Within GGA-PBEsol, LiCaHGeO₄ in P2₁, monoclinic is found to have a mean atomic volume of 11.3 Å^3/atom.

Within MACE-MPA-0 (machine-learned potential), rhombohedral double perovskite Ba₂BiSbO₆ (under biaxial strain of +0.8% in the (101̄0) plane) is found to have a mean atomic volume of 16.4 Å^3/atom. As measured, unstrained Ba2BiSbO6 (R-3) has a volume of 15.66 Å³/atom (diffraction).

Within PET-MAD-S 1.6 (machine-learned potential), KLiHI in P4mm, tetragonal (under biaxial strain of -1.5% in the (100) plane) is found to have a mean atomic volume of 26.9 Å^3/atom.

Ba₂ZrSnO₆ in P4/mmm, tetragonal was studied in CHGNet 0.3.0 (machine-learned potential), where its mean atomic volume equals 15.1 Å^3/atom.

Cu2SSe in P3m1 (+2% biaxial strain in the (0001) plane) was studied in GGA-PBEsol, where its mean atomic volume equals 18.4 Å^3/atom.

Within PBE+D3(BJ), PbSi₄C₇ in P6̄, hexagonal is found to have a mean atomic volume of 13.4 Å^3/atom.

Within LDA, Ga3P2As in Imm2 is found to have a mean atomic volume of 20.4 Å^3/atom.

Within GGA-PBEsol, Li₄CuInSn₂ in R3̄m, rhombohedral is found to have a mean atomic volume of 17.0 Å^3/atom.